First-principles data

Formula & Symmetry & Method & Volume [Å³ per atom] & observed \\
\hline
Ag2PbSiS4 & Aem2, orthorhombic & PBEsol & 22.6 & - \\
orthorhombic MgCdZnO$_{3}$ & Cmc2$_{1}$, orthorhombic & SevenNet-l3i5 (machine-learned potential) & 13.7 & - \\
monoclinic K$_{4}$Na$_{2}$Al$_{2}$AsP$_{3}$ & Cm, monoclinic & PBE & 26.3 & - \\
orthorhombic NbMoSi$_{4}$ & Cmmm, orthorhombic & PBE & 14.2 & - \\
trigonal AlGaTeSe & P3m1, trigonal & LDA & 26.4 & - \\
tetragonal YInN$_{2}$ & P4/mmm, tetragonal & PBEsol & 13.6 & - \\
KNbO3 & P4mm & LDA & 12.4 & volume 12.98 Å³/atom (diffraction) \\
tetragonal AlGaP$_{2}$ & P$\bar{4}$m2, tetragonal & optB88-vdW & 20.9 & - \\
orthorhombic PtCo$_{3}$ & Cmmm, orthorhombic & EAM (force field) & 11.9 & - \\
monoclinic Nb$_{2}$TiMoS$_{8}$ & Pm, monoclinic & PBE & 19.2 & - \\
hexagonal LaH$_{2}$F & P6/mmm, hexagonal & PBEsol & 17.2 & - \\
α-AlPO$_{4}$ & - & PBE & 13.8 & volume 12.86 Å³/atom (diffraction) \\
Cs2ZrI6 & Fm-3m & r2SCAN & 45.9 & - \\
Fe2SeTe & P-6m2 & PET-OMat-S (machine-learned potential) & 18.1 & - \\
trigonal Sc$_{3}$In$_{2}$GaN$_{6}$ & P3m1, trigonal & PBEsol & 14.0 & - \\
monoclinic MoRuNi & C2/m, monoclinic & r2SCAN & 13.3 & - \\
monoclinic Mg$_{3}$SeTe$_{2}$ & C2/m, monoclinic & PBEsol & 23.9 & - \\
hexagonal V$_{4}$Sn$_{3}$GeH$_{4}$ & P$\bar{6}$m2, hexagonal & PBEsol & 11.8 & - \\
Na3As-type Na$_{3}$Sb & - & r2SCAN & 29.0 & volume 29.48 Å³/atom (diffraction) \\
chalcopyrite AgInSe$_{2}$ & - & r2SCAN & 28.1 & volume 27.00 Å³/atom (diffraction) \\
cubic ZnCdIn$_{4}$O$_{8}$ & F$\bar{4}$3m, cubic & SevenNet-l3i5 (machine-learned potential) & 13.9 & - \\
Si3C2Ge & I-4m2 & PET-MAD-S 1.6 (machine-learned potential) & 13.1 & - \\
zincblende AlP & F$\bar{4}$3m, cubic & PBEsol & 20.5 & - \\
cubic CaF$_{2}$ & - & PW91 & 13.8 & volume 13.50 Å³/atom (100 K, diffraction) \\
orthorhombic In$_{4}$PAs$_{2}$Sb & Cmmm, orthorhombic & PBEsol & 23.2 & - \\
In2Ga2SSe3 & Cm & PBE+D3 & 27.3 & - \\
cubic Ru$_{2}$CoSn & Fm$\bar{3}$m, cubic & PBEsol & 14.3 & - \\
trigonal HfSn$_{3}$Se$_{8}$ & P$\bar{3}$m1, trigonal & PBE+D3(BJ) & 25.3 & - \\
triclinic SnGeBi$_{2}$Te$_{5}$ & P1, triclinic & PBEsol & 32.3 & - \\
rhombohedral Au$_{5}$Bi & R32, rhombohedral & PET-OMat-S (machine-learned potential) & 19.9 & - \\
trigonal Cd$_{2}$SeTe & P3m1, trigonal & PBE & 33.0 & - \\
Sc5InN6 & C2/m & SevenNet-l3i5 (machine-learned potential) & 11.8 & - \\